crystal, symmetry, functional, elastic constant C33 [GPa], elastic constant C44 [GPa], elastic constant C66 [GPa], experiment
skutterudite cobalt triphosphide, -, revTPSS, 337, 116, 116, -
spinel zinc gallate, -, optB88-vdW, 241, 109, 109, -
NaMnF3 (sodium manganese trifluoride), "Pnma, orthorhombic", vdW-DF-cx, 87.1, 21.2, 26.6, -
mullite-type PbAlO(BO3), -, vdW-DF-cx, 157, 91.0, 56.4, -
Bi4Ge3O12, I-43d, r2SCAN+D4, 127, 44.9, 44.9, "C44 = 43.6 GPa (single crystal, 298 K)"
bütschliite K2Ca(CO3)2, -, r2SCAN, 54.4, 13.6, 44.0, -
half-Heusler zirconium nickel tin, -, vdW-DF-cx, 255, 70.2, 70.2, -
cesium silver bismuth bromide double perovskite, -, PBE+D3, 41.8, 7.3, 7.3, "C44 = 10.1 GPa (single crystal, 293 K, Brillouin light scattering)"
rock-salt chromium nitride, -, HSE06, 636, 178, 178, -
hcp Ru, P63/mmc, PBEsol, 710, 206, 212, "C33 = 624 GPa (hcp, 300 K), C44 = 180.6 GPa (hcp), C66 = 187.4 GPa (hexagonal, single crystal, 298 K)"
frankdicksonite (barium fluoride), -, revPBE, 80.3, 20.4, 20.4, C44 = 25.3 GPa (293 K)
tetragonal CsPb2Br5, -, SCAN, 15.8, 9.2, 16.3, -
B3 beryllium telluride, -, B3LYP, 98.8, 51.3, 51.3, -
hexagonal tantalum diboride, -, HSE06+D3, 532, 262, 276, -
B2 YMg, "Pm-3m, cubic", r2SCAN+D3, 60.2, 44.9, 44.9, C44 = 39 GPa
rock-salt ytterbium monoselenide, -, B3LYP, 105, 28.8, 28.8, -